At the PET-MAD-S 1.6 (machine-learned potential) level, ottemannite (Sn2S3) (ε = +1.5% along [010], all other strain components zero) (remark: without LO-TO splitting) shows a highest zone-center phonon frequency of 322 cm⁻¹. According to r²SCAN, ordered In0.4Al0.6As (space group I-4m2) (1 GPa) (remark: without LO-TO splitting) has a highest zone-center phonon frequency of 380 cm⁻¹. At the PET-MAD-S 1.6 (machine-learned potential) level, Cd4HgSSe4 (space group R3m) (remark: without LO-TO splitting) shows a highest zone-center phonon frequency of 270 cm⁻¹. In the lab, MgF2 (P42/mnm) shows a highest zone-centre phonon of 515 cm⁻¹ (polarized Raman scattering at room temperature). At the PBEsol level, pyrite-type MgF2 (remark: without LO-TO splitting) shows a highest zone-center phonon frequency of 459 cm⁻¹. At the PBEsol level, CdHgZn2S4 (space group Cm) (ε = +1.5% along [010], all other strain components zero) (remark: without LO-TO splitting) shows a highest zone-center phonon frequency of 310 cm⁻¹. At the GFN1-xTB (tight binding) level, B4P2AsSb (space group Pmm2) (remark: without LO-TO splitting) shows a highest zone-center phonon frequency of 743 cm⁻¹. At the PBEsol level, Au2Pd2SnSb (space group R3m) (remark: without LO-TO splitting) shows a highest zone-center phonon frequency of 169 cm⁻¹. As measured, CaF2 (fluorite, Fm-3m) has a highest zone-centre phonon of 323 cm⁻¹ (single crystal, 300 K, Raman spectroscopy). At the PBEsol level, CaF2 (space group P4_2/mnm) (remark: without LO-TO splitting) shows a highest zone-center phonon frequency of 429 cm⁻¹. According to HSE06, ordered W0.5Mo0.5O3 (space group R3m) (ε_[0001] = +1%, uniaxial) (remark: without LO-TO splitting) has a highest zone-center phonon frequency of 1089 cm⁻¹. According to GFN1-xTB (tight binding), ordered Si0.5Sn0.5 (space group P-6m2) (remark: without LO-TO splitting) has a highest zone-center phonon frequency of 476 cm⁻¹. According to r²SCAN, Ca2ZnPtN (space group P4/mmm) (remark: without LO-TO splitting) has a highest zone-center phonon frequency of 657 cm⁻¹. At the rev-vdW-DF2 level, COTe (space group R3m) (remark: without LO-TO splitting) shows a highest zone-center phonon frequency of 1912 cm⁻¹. At the SevenNet-l3i5 (machine-learned potential) level, V4GaGe (space group P4/mmm) (+2% biaxial strain in the (001) plane, other dimensions held) (remark: without LO-TO splitting) shows a highest zone-center phonon frequency of 295 cm⁻¹. According to MACE-MPA-0 (machine-learned potential), Ti2N (space group Cmcm) (remark: without LO-TO splitting) has a highest zone-center phonon frequency of 514 cm⁻¹. At the Stillinger-Weber (force field) level, Cd3HgS2Se2 (space group R3m) (remark: without LO-TO splitting) shows a highest zone-center phonon frequency of 363 cm⁻¹. At the PBEsol level, SrAuPdSi2 (space group I-4m2) (remark: without LO-TO splitting) shows a highest zone-center phonon frequency of 359 cm⁻¹. According to HSE06, CoSn2 (space group I4/mcm) (+1.2% uniaxial strain along [100]) (remark: without LO-TO splitting) has a highest zone-center phonon frequency of 234 cm⁻¹. According to HISS, SrHfAu2 (space group P4/mmm) (fixed SrHfPd2 cell) (remark: without LO-TO splitting) has a highest zone-center phonon frequency of 149 cm⁻¹. At the HSE06 level, Sr3ZnO (space group Pm-3m) (remark: without LO-TO splitting) shows a highest zone-center phonon frequency of 218 cm⁻¹. According to PET-OMat-S (machine-learned potential), MnAlSi (space group I4/mmm) (on the lattice of MnGaSi) (remark: without LO-TO splitting) has a highest zone-center phonon frequency of 446 cm⁻¹. At the HSE06 level, L12 TiIr3 (remark: without LO-TO splitting) shows a highest zone-center phonon frequency of 205 cm⁻¹. At the r²SCAN level, Sn2PbSiO8 (space group Cmmm) (remark: without LO-TO splitting) shows a highest zone-center phonon frequency of 786 cm⁻¹. According to PET-MAD-S 1.6 (machine-learned potential), Pb5HgSe3Te3 (space group P3m1) (remark: without LO-TO splitting) has a highest zone-center phonon frequency of 135 cm⁻¹. According to PET-OMAD-S (machine-learned potential), antiperovskite Sr3PbO (under biaxial strain of +1% in the (110) plane) (remark: without LO-TO splitting) has a highest zone-center phonon frequency of 239 cm⁻¹. At the SOGGA level, FePt2Cd (space group P4/mmm) (remark: without LO-TO splitting) shows a highest zone-center phonon frequency of 267 cm⁻¹. At the MACE-MPA-0 (machine-learned potential) level, Lu4SiGe3O14 (space group R-3m) (remark: without LO-TO splitting) shows a highest zone-center phonon frequency of 753 cm⁻¹. At the MACE-MPA-0 (machine-learned potential) level, KBa2BiO (space group P4/mmm) (remark: without LO-TO splitting) shows a highest zone-center phonon frequency of 223 cm⁻¹. According to r²SCAN, Ba3Au2Zn2As4 (space group P-3m1) (ε_[1-100] = +1.5%, uniaxial) (remark: without LO-TO splitting) has a highest zone-center phonon frequency of 203 cm⁻¹. At the HSE06 level, KNaSnF6 (space group P312) (remark: without LO-TO splitting) shows a highest zone-center phonon frequency of 566 cm⁻¹. At the r2SCAN+D3(BJ) level, SrCd2F6 (space group P-31m) (remark: without LO-TO splitting) shows a highest zone-center phonon frequency of 418 cm⁻¹. At the PET-OMAD-S (machine-learned potential) level, LiCaRuGa3 (space group R3m) (+1.5% (0001) biaxial strain, out-of-plane dimension fixed) (remark: without LO-TO splitting) shows a highest zone-center phonon frequency of 344 cm⁻¹. According to PBEsol, MgCu2GeSe3Te (space group Cm) (remark: without LO-TO splitting) has a highest zone-center phonon frequency of 280 cm⁻¹.